[DFT (PBE)] PtMoTe4 (space group P-3m1) (remark: doubtful): electronic density of states near the Fermi level (within about 0.2 eV) = 0.516 states/eV per atom
[SCAN] Sb2MnFeO6 (space group R3) (remark: not the ground state): electronic density of states near the Fermi level (within about 0.2 eV) = 0.406 states/eV per atom, spin polarization P close to the Fermi level = -32.12 %, largest atomic spin magnetic moment = 3.816 μB
[DFT (PBEsol)] delta-tungsten mononitride (space group P-6m2): electronic density of states near the Fermi level (within about 0.2 eV) = 0.503 states/eV per atom, average electron speed at the Fermi level = 7.194 10⁵ m/s, VRH shear modulus G = 182.8 GPa, polycrystalline Young's modulus (Hill) = 477.0 GPa, stiffness matrix element C11 = 693.1 GPa, stiffness matrix element C12 = 206.9 GPa [experiment: WN (phase not stated): Young's modulus 390 GPa (single crystal)]
[optB88-vdW] CaBGeP (space group P4/nmm) (remark: doubtful): electronic density of states near the Fermi level (within about 0.2 eV) = 0.265 states/eV per atom
[DFT (PBEsol)] Y4ZnAs4O (space group P-43m), at the lattice parameters of Y4ZnP4O: electronic density of states near the Fermi level (within about 0.2 eV) = 0.198 states/eV per atom
[DFT-LDA] ordered Ta0.5Nb0.5N (space group P-6m2), -1% (0001) biaxial strain: electronic density of states near the Fermi level (within about 0.2 eV) = 0.190 states/eV per atom, average electron speed at the Fermi level = 4.163 10⁵ m/s
[DFT (PBE)] ordered Sn0.1Si0.4Ge0.5 (space group R3m), uniaxially strained by +0.8% along [0001]: electronic density of states near the Fermi level (within about 0.2 eV) = 0.071 states/eV per atom
[PW91+SOC] B19 TiPt (space group Pmma): electronic density of states near the Fermi level (within about 0.2 eV) = 1.065 states/eV per atom, average electron speed at the Fermi level = 3.135 10⁵ m/s
[r2SCAN meta-GGA] Cu (copper) (space group Fm-3m): electronic density of states near the Fermi level (within about 0.2 eV) = 0.276 states/eV per atom, average electron speed at the Fermi level = 11.79 10⁵ m/s
[DFT (PBEsol)] Pt3Zn3Sb2 (space group Pmm2): electronic density of states near the Fermi level (within about 0.2 eV) = 0.393 states/eV per atom
[DFT-LDA] LaPd2Ge2 (space group I4/mmm): electronic density of states near the Fermi level (within about 0.2 eV) = 0.583 states/eV per atom
[DFT (PBE)] PtPdSi2 (space group Pmn21), -3% biaxial strain in (001), no Poisson relaxation: electronic density of states near the Fermi level (within about 0.2 eV) = 0.273 states/eV per atom, total energy per atom referenced to zero strain = 33.26 meV atom⁻¹, half-trace of the in-plane stress tensor (compression negative) = -12.59 GPa
[SCAN] Ni2InSb (space group Fm-3m), at 8 gigapascals: electronic density of states near the Fermi level (within about 0.2 eV) = 0.416 states/eV per atom, average electron speed at the Fermi level = 4.567 10⁵ m/s
[LDA (VWN)] PdSTe (space group P3m1): electronic density of states near the Fermi level (within about 0.2 eV) = 0.422 states/eV per atom
[revTPSS] ZrTe (zirconium monotelluride) (space group Fm-3m): electronic density of states near the Fermi level (within about 0.2 eV) = 0.961 states/eV per atom, energy per atom referenced to the Pnma structure = 406.9 meV atom⁻¹
[DFT (PBEsol)] CaCu5-type LaCo5 (space group P6/mmm), at 9 GPa: electronic density of states near the Fermi level (within about 0.2 eV) = 1.523 states/eV per atom, spin polarization P close to the Fermi level = -72.73 %, largest atomic spin magnetic moment = 1.372 μB [experiment: LaCo5 (P6/mmm) at ambient pressure: ordered moment 1.6 μB (for Co, 293 K, time-of-flight neutron powder diffraction)]
[DFT (PBEsol)] AsNbS4, 2D sheet: electronic density of states near the Fermi level (within about 0.2 eV) = 0.151 states/eV per atom
[DFT-LDA] MnP-type NiSi (space group Pnma), -1% biaxial strain in the (100) plane: electronic density of states near the Fermi level (within about 0.2 eV) = 0.252 states/eV per atom, total energy per atom referenced to zero strain = 2.451 meV atom⁻¹, half-trace of the in-plane stress tensor (compression negative) = -3.519 GPa
[DFT (PBE)] Nb3Sb (space group Pm-3n) (remark: doubtful): electronic density of states near the Fermi level (within about 0.2 eV) = 0.489 states/eV per atom
[AM05] AlCu (space group R-3m): electronic density of states near the Fermi level (within about 0.2 eV) = 0.335 states/eV per atom, average electron speed at the Fermi level = 9.266 10⁵ m/s
[DFT (PBE)] La3HgN (space group Pm-3m), at 1 gigapascals: electronic density of states near the Fermi level (within about 0.2 eV) = 0.852 states/eV per atom
[r2SCAN meta-GGA] IrRhCo2 (space group P2/m): electronic density of states near the Fermi level (within about 0.2 eV) = 0.959 states/eV per atom, spin polarization P close to the Fermi level = -52.09 %, largest atomic spin magnetic moment = 2.143 μB
[DFT (PBEsol)] Mo3Ru3Co (space group R3m), +1.5% biaxial strain in the (0001) plane: electronic density of states near the Fermi level (within about 0.2 eV) = 1.175 states/eV per atom, spin polarization P close to the Fermi level = -13.06 %, largest atomic spin magnetic moment = 0.876 μB, total energy per atom referenced to zero strain = 10.56 meV atom⁻¹, half-trace of the in-plane stress tensor (compression negative) = 7.691 GPa
[DFT (PBEsol)] NbTa3Si4 (space group Pmm2): electronic density of states near the Fermi level (within about 0.2 eV) = 0.369 states/eV per atom